DFT-PBE predicts that InGaPSb (P3m1, No. 156) (+1% biaxial strain in the (0001) plane) has a density of states N(E) averaged over approximately EF ± 0.2 eV of 0.147 states/eV per atom, an energy relative to the unstrained structure of 1.707 meV per atom, an average in-plane stress (tensile positive) of 0.929 GPa and an average vF of 3.109 10⁵ m/s.
PW91 gives Hf₂Zr₂CN₂ (R3m, No. 160) (+0.75% biaxial strain in the (0001) plane) a density of states N(E) averaged over approximately EF ± 0.2 eV of 0.427 states/eV per atom.
DFT-r2SCAN gives TaSi (Cmmm, No. 65) a density of states N(E) averaged over approximately EF ± 0.2 eV of 0.391 states/eV per atom, an average vF of 8.637 10⁵ m/s, a VRH shear modulus G of 98.38 GPa, an aggregate Young's modulus Y (VRH) of 251.3 GPa, a ν_VRH of 0.277 and an isotropic aggregate VP of 5.362 km/s.
PW91 gives LaNiHgSi (Cmmm, No. 65) (on the lattice of LaNiZnSi) a density of states N(E) averaged over approximately EF ± 0.2 eV of 0.645 states/eV per atom.
PBE+rVV10L predicts that Hg₂Pb (Fd3̄m, No. 227) (remark: doubtful: the k-mesh, or the interpolation on it, may be too coarse) has a density of states N(E) averaged over approximately EF ± 0.2 eV of 0.569 states/eV per atom.
DFT-PBE predicts that Ba₂MnVO₆ (Pmm2, No. 25) has a density of states N(E) averaged over approximately EF ± 0.2 eV of 0.198 states/eV per atom, a spin polarisation near the Fermi level of 14.11 % and a maximum local spin moment of 3.180 μB.
PBE+D3(BJ) gives TiMoS₄ (P6̄m2, No. 187) (remark: doubtful) a density of states N(E) averaged over approximately EF ± 0.2 eV of 0.195 states/eV per atom.
AM05 predicts that Ta2CoCu (P4/mmm) has a density of states N(E) averaged over approximately EF ± 0.2 eV of 0.908 states/eV per atom and an average vF of 4.169 10⁵ m/s.
AM05 gives TaNbN2 (Pmm2) a density of states N(E) averaged over approximately EF ± 0.2 eV of 0.067 states/eV per atom.
DFT (LDA) gives B2 ScRu (+1% biaxial strain in the (111) plane) a density of states N(E) averaged over approximately EF ± 0.2 eV of 0.910 states/eV per atom, an average vF of 5.237 10⁵ m/s, an energy relative to the unstrained structure of 2.373 meV per atom and an average in-plane stress (tensile positive) of 2.222 GPa.
DFT-PBE predicts that WCrN2 (P-3m1) has a density of states N(E) averaged over approximately EF ± 0.2 eV of 0.685 states/eV per atom, an average vF of 4.387 10⁵ m/s, a spin polarisation near the Fermi level of 2.37 % and a maximum local spin moment of 0.093 μB.
PBE+D3 predicts that PbGeCS (P3m1, No. 156) (-1.5% biaxial strain in the (0001) plane, other dimensions held) (remark: doubtful) has a density of states N(E) averaged over approximately EF ± 0.2 eV of 0.095 states/eV per atom.
DFT (LDA) predicts that Hf2ZrTi2N5 (R3m) (-0.75% biaxial strain in the (0001) plane) has a density of states N(E) averaged over approximately EF ± 0.2 eV of 0.336 states/eV per atom, an energy relative to the unstrained structure of 1.926 meV per atom and an average in-plane stress (tensile positive) of -3.937 GPa.
DFT-r2SCAN predicts that fcc Ni (-0.75% biaxial strain in the (001) plane) has a density of states N(E) averaged over approximately EF ± 0.2 eV of 1.315 states/eV per atom, an average vF of 3.350 10⁵ m/s, a spin polarisation near the Fermi level of -77.81 % and a maximum local spin moment of 0.736 μB. In the lab, unstrained Ni (Fm-3m) shows an ordered moment of 0.6 μB (for Ni, reduced to saturation at 0 K).
DFT-PBEsol predicts that rocksalt TiN (+1.5% uniaxial strain along [110]) has a density of states N(E) averaged over approximately EF ± 0.2 eV of 0.408 states/eV per atom, an average vF of 7.213 10⁵ m/s, an energy relative to the unstrained structure of 3.035 meV per atom and a uniaxial stress (tension positive) of 6.904 GPa.
DFT-PBE predicts that WMoGeSi₃ (Cm, No. 8) has a density of states N(E) averaged over approximately EF ± 0.2 eV of 0.113 states/eV per atom.
rev-vdW-DF2 predicts that NbRh (Pmma, No. 51) has a density of states N(E) averaged over approximately EF ± 0.2 eV of 1.017 states/eV per atom and an average vF of 4.035 10⁵ m/s.
DFT-r2SCAN gives NbWS₄ (P6̄m2, No. 187) a density of states N(E) averaged over approximately EF ± 0.2 eV of 0.407 states/eV per atom.
PBE+D3(BJ) gives B₄N₃As (Pmm2, No. 25) (on the lattice of B4N3P) a density of states N(E) averaged over approximately EF ± 0.2 eV of 0.056 states/eV per atom.
MS2 predicts that Ru2Co3Au3 (P4mm) has a density of states N(E) averaged over approximately EF ± 0.2 eV of 0.922 states/eV per atom, a spin polarisation near the Fermi level of -32.89 % and a maximum local spin moment of 2.099 μB.
DFT-r2SCAN gives Sr₂RuPbO₆ (P4/mmm, No. 123) (remark: doubtful) a density of states N(E) averaged over approximately EF ± 0.2 eV of 0.131 states/eV per atom, a spin polarisation near the Fermi level of -20.68 % and a maximum local spin moment of 2.128 μB.
DFT-PBEsol gives ZnCu₂ (I4/mmm, No. 139) a density of states N(E) averaged over approximately EF ± 0.2 eV of 0.293 states/eV per atom and an average vF of 10.92 10⁵ m/s.
rev-vdW-DF2 gives CoPt₂NiSi₄ (Pm, No. 6) (at 6 GPa) a density of states N(E) averaged over approximately EF ± 0.2 eV of 0.286 states/eV per atom.
DFT-PBEsol predicts that Mg₂Tl₃As₃ (P4mm, No. 99) (remark: doubtful) has a density of states N(E) averaged over approximately EF ± 0.2 eV of 0.367 states/eV per atom.
WC gives ReRu (P3m1, No. 156) (+3% biaxial strain in the (0001) plane) a density of states N(E) averaged over approximately EF ± 0.2 eV of 0.764 states/eV per atom.
rev-vdW-DF2 predicts that MoReS₄ (P6̄m2, No. 187) (at 1.5 GPa) has a density of states N(E) averaged over approximately EF ± 0.2 eV of 0.576 states/eV per atom.
DFT-r2SCAN predicts that TiTaCN (R3m, No. 160) (on the lattice of TiWCN) has a density of states N(E) averaged over approximately EF ± 0.2 eV of 0.311 states/eV per atom and an average vF of 7.105 10⁵ m/s.
revPBE predicts that NiCu2Zn (P4/mmm) has a density of states N(E) averaged over approximately EF ± 0.2 eV of 0.289 states/eV per atom and an average vF of 6.228 10⁵ m/s.
DFT-PBEsol gives InCd₃ (Pm3̄m, No. 221) (on the lattice of NbCd3) a density of states N(E) averaged over approximately EF ± 0.2 eV of 0.284 states/eV per atom, an average vF of 15.38 10⁵ m/s, a VRH shear modulus G of 18.08 GPa, an aggregate Young's modulus Y (VRH) of 51.68 GPa, an elastic stiffness c11 of 176.0 GPa and an elastic stiffness c12 of 94.33 GPa.
DFT-r2SCAN predicts that Fe₃Si (Fm3̄m, No. 225) has a density of states N(E) averaged over approximately EF ± 0.2 eV of 0.719 states/eV per atom, an average vF of 4.092 10⁵ m/s, a spin polarisation near the Fermi level of -43.14 % and a maximum local spin moment of 2.610 μB. As measured, it has an ordered moment of 1.35 μB (DO3 ordered, for Fe, polarized neutron diffraction).
DFT-r2SCAN gives TaRuPtCo (Pmmm, No. 47) (at 7.5 GPa) a density of states N(E) averaged over approximately EF ± 0.2 eV of 0.521 states/eV per atom and an average vF of 4.404 10⁵ m/s.
SCAN predicts that ZrNbN₂ (P6̄m2, No. 187) (+3.6% uniaxial strain along [11-20]) has a density of states N(E) averaged over approximately EF ± 0.2 eV of 0.425 states/eV per atom and an average vF of 4.199 10⁵ m/s.